DFT results

Calculations on ordered Ta0.8Nb0.2C (No. 166) (+1% biaxial strain in the (0001) plane) with LDA yield a volume per atom of 11.0 Å³/atom.
With PBE, we obtain for ordered Nb0.25Ta0.75Si (No. 47) a volume per atom of 15.8 Å³/atom.
With PBE+D3(BJ), we obtain for rock salt LaN (No. 225) (+3% biaxial strain in the (001) plane) a volume per atom of 19.2 Å³/atom. In the lab, unstrained LaN (Fm-3m) shows a volume of 18.50 Å³/atom (diffraction).
With GFN1-xTB (tight binding), we obtain for ordered W0.5Mo0.5SSe (No. 187) a volume per atom of 18.2 Å³/atom.
With r²SCAN, we obtain for NiZrHf2Si4 (No. 6) a volume per atom of 16.3 Å³/atom.
With PBE, we obtain for AlMnO3 (No. 2) (-2.4% biaxial strain in the (001) plane) a volume per atom of 9.3 Å³/atom.
With r2SCAN+D4, we obtain for B2NP (No. 187) a volume per atom of 13.3 Å³/atom.
Calculations on SnGeO3 (No. 12) (+1.5% biaxial strain in the (001) plane) with rev-vdW-DF2 yield a volume per atom of 14.0 Å³/atom.
With PBE+D3, we obtain for demicheleite-(Br) (BiSBr) (-3% biaxial strain in the (100) plane) a volume per atom of 27.1 Å³/atom. When unstrained BiSBr (Pnma) is measured, the volume is 26.00 Å³/atom (diffraction).
With MACE-MPA-0 (machine-learned potential), we obtain for ordered In0.5GaAl0.5O3 (No. 146) a volume per atom of 10.3 Å³/atom.
Calculations on ScLaO3 (No. 12) (at 9 GPa) with CHGNet 0.3.0 (machine-learned potential) yield a volume per atom of 13.4 Å³/atom. In the lab, ScLaO3 (Pnma) at ambient pressure shows a volume of 13.31 Å³/atom (diffraction).
With PET-OMat-S (machine-learned potential), we obtain for n = 2 Ruddlesden–Popper Ti2Sr3O7 (-2.4% uniaxial strain along [110]) a volume per atom of 13.1 Å³/atom. Measurements on unstrained Ti2Sr3O7 (I4/mmm) find a volume of 12.92 Å³/atom (diffraction).
With r2SCAN+D3(BJ), we obtain for SnZnO2 (No. 99) a volume per atom of 16.8 Å³/atom.
Calculations on Hf2YKO6 (No. 38) (at 15 GPa) with MACE-MPA-0 (machine-learned potential) yield a volume per atom of 12.9 Å³/atom.
With r²SCAN, we obtain for LiOsCa2O6 (Fm-3m) a volume per atom of 11.1 Å³/atom.
Calculations on sellaite (MgF2) (started as Pnnm) with PET-MAD-S 1.6 (machine-learned potential) yield a volume per atom of 10.8 Å³/atom. Measurements on it find a volume of 10.88 Å³/atom (diffraction).
Calculations on MnCd3S4 (No. 25) with PBEsol yield a volume per atom of 23.4 Å³/atom.
Calculations on AuCuSn8 (C222) (-1.6% uniaxial strain along [010]) with PBE yield a volume per atom of 25.4 Å³/atom.
With PET-OMat-S (machine-learned potential), we obtain for NbTaSe5 (No. 107) a volume per atom of 40.6 Å³/atom.
Calculations on 3R-CuScO2 (+1.2% uniaxial strain along [0001]) with PBE yield a volume per atom of 13.1 Å³/atom. Experimentally, unstrained CuScO2 (R-3m) has a volume of 12.75 Å³/atom (diffraction).
With PBE, we obtain for GaInBN3 (No. 107) a volume per atom of 10.5 Å³/atom.
With MACE-MPA-0 (machine-learned potential), we obtain for Co2Ir (No. 164) (at 5 GPa) (remark: not the ground state) a volume per atom of 12.2 Å³/atom.
Calculations on HfZnO3 (No. 161) (-2% biaxial strain in the (11-20) plane) with PBE yield a volume per atom of 11.6 Å³/atom.
Calculations on BiSbSe2Te (No. 160) with PET-OMAD-S+D3(BJ) (machine-learned potential) yield a volume per atom of 27.1 Å³/atom.